DFT results

With GGA-PBE, we obtain for AuP2I (#51) a volume of 25.9 Å³/atom.
With MACE-MPA-0+D3(BJ) (machine-learned potential), we obtain for Ti3HfO8 (#71) a volume of 11.0 Å³/atom.
Calculations on SnCuAg2 (#11) with PET-MAD-S 1.6 (machine-learned potential) yield a volume of 17.3 Å³/atom.
With PET-MAD-S 1.6 (machine-learned potential), we obtain for Ca6N2AsP (#31) a volume of 21.1 Å³/atom.
With MACE-MPA-0 (machine-learned potential), we obtain for SnHfCd2O6 (#146) a volume of 12.9 Å³/atom.
With r²SCAN, we obtain for V4NbTaN6 (#38) a volume of 9.3 Å³/atom.
With SevenNet-0 (machine-learned potential), we obtain for Sn2Pb3S2Se3 (#166) a volume of 28.0 Å³/atom.
With PET-OMat-S (machine-learned potential), we obtain for NiPtSi2 (#31) a volume of 13.8 Å³/atom.
Calculations on ZnNiAs2Te2 (#31) with PET-OMat-S (machine-learned potential) (remark: doubtful: it relaxed to a cell whose proportions differ from the given one's by over 8%) yield a volume of 26.1 Å³/atom.
With GGA-PBE, we obtain for CuAu-ordered AlGaAs2 (#115) a volume of 23.8 Å³/atom.
With PET-OMat-S (machine-learned potential), we obtain for Si2Ge3C3 (#160) a volume of 14.0 Å³/atom.
With GGA-PBEsol, we obtain for ZrSi2N4 (#11) a volume of 12.5 Å³/atom.
In experiments on TiMgO3 (R-3), the volume is 10.25 Å³/atom (diffraction). Calculations on ilmenite TiMgO3 with SevenNet-0 (machine-learned potential) yield a volume of 10.5 Å³/atom.
Calculations on Zn2SeTe (P3m1) with WC yield a volume of 25.2 Å³/atom.
Calculations on Al3Sb2P (Cmc21) with GGA-PBEsol yield a volume of 25.8 Å³/atom.
Calculations on tetradymite-type Bi2Te2Se (R-3m) with r2SCAN+D3(BJ) yield a volume of 32.9 Å³/atom.
Calculations on beta-InSe with MACE-MPA-0+D3(BJ) (machine-learned potential) yield a volume of 30.4 Å³/atom.
With GGA-PBEsol, we obtain for GaAlIn2P2As2 (#6) a volume of 23.9 Å³/atom.
Calculations on TiZrO4 (#119) with MACE-MPA-0 (machine-learned potential) yield a volume of 13.4 Å³/atom.
Calculations on CuBi (#194) with MACE-MPA-0 (machine-learned potential) yield a volume of 21.7 Å³/atom.
With GGA-PBEsol, we obtain for Nb2YLaO8 (#3) a volume of 12.8 Å³/atom.
With r²SCAN, we obtain for In2AlGa3Sb6 (#8) (remark: doubtful: the cells may differ in a second way, such as a distortion that only some of them made, so their differences needn't come from the stated change) a volume of 24.8 Å³/atom.
Calculations on Si3CSn2 (#44) with GGA-PBE yield a volume of 21.2 Å³/atom.
Calculations on Al2Ga4As5P (#1) with PBEsol+D3 yield a volume of 22.2 Å³/atom.
Calculations on Mg3ZnSiGeO8 (P3m1) with GGA-PBEsol yield a volume of 10.7 Å³/atom.
With PBE+D3(BJ), we obtain for BiSbS3 (#8) a volume of 24.2 Å³/atom.
With GGA-PBE, we obtain for Sc2InN3 (#164) a volume of 12.0 Å³/atom.
In experiments on BeCl2 (Ibam), the volume is 22.58 Å³/atom (diffraction). Calculations on BeCl2 (#164) with MACE-MPA-0+D3(BJ) (machine-learned potential) yield a volume of 18.3 Å³/atom.
Calculations on Al3Ni2 (R-3m) with PET-OMat-S (machine-learned potential) yield a volume of 13.3 Å³/atom.
With PW91, we obtain for L10 AgAu (P4/mmm) a volume of 18.1 Å³/atom.
Calculations on Al3Zn2 (#71) with GGA-PBEsol yield a volume of 15.5 Å³/atom.
With PET-MAD-S 1.6 (machine-learned potential), we obtain for Al4PAs2Sb (#156) a volume of 23.9 Å³/atom.